LiNdO6Ti2 (Pmc2_1, orthorhombic) / r2SCAN meta-GGA / total (electronic + ionic) dielectric constant: 35 [lab value: Li0.5Nd0.5TiO3 (alloy): static permittivity 75 (ceramic, microwave frequency)]
beta-CK2O3 / HSE06 hybrid DFT / total (electronic + ionic) dielectric constant: 8 [lab value: CK2O3 (P21/c): static permittivity 4.96 (291 K, dielectric measurement at 200 kHz)]
GaO4P (Pnma, orthorhombic) / r2SCAN meta-GGA / total (electronic + ionic) dielectric constant: 9 [lab value: GaO4P (P3121): static permittivity 6.1 (along a, constant stress)]
O2Ti (Pnma, orthorhombic) / r2SCAN meta-GGA / total (electronic + ionic) dielectric constant: 27 [lab value: O2Ti (rutile, P42/mnm): static permittivity 100 (298 K)]
Ag3TaTe4 (P-43m) / r2SCAN+rVV10 / total (electronic + ionic) dielectric constant: 7
BrClIRb (Cm, monoclinic) / r2SCAN+rVV10 / total (electronic + ionic) dielectric constant: 9
Ca4GeN4 (P21/c) / r2SCAN meta-GGA / total (electronic + ionic) dielectric constant: 15
double perovskite BiCl6Cs2Na / r2SCAN meta-GGA / total (electronic + ionic) dielectric constant: 10
F2OTi (Cc, monoclinic) / r2SCAN+rVV10 / total (electronic + ionic) dielectric constant: 14
SbTe3Tl3 (P1, triclinic) / r2SCAN+rVV10 / total (electronic + ionic) dielectric constant: 102
LiNbTe2 (P6_3/mmc, hexagonal) / r2SCAN meta-GGA / total (electronic + ionic) dielectric constant: 19
B4Ga3HoO12 (R32, rhombohedral) / r2SCAN meta-GGA / total (electronic + ionic) dielectric constant: 15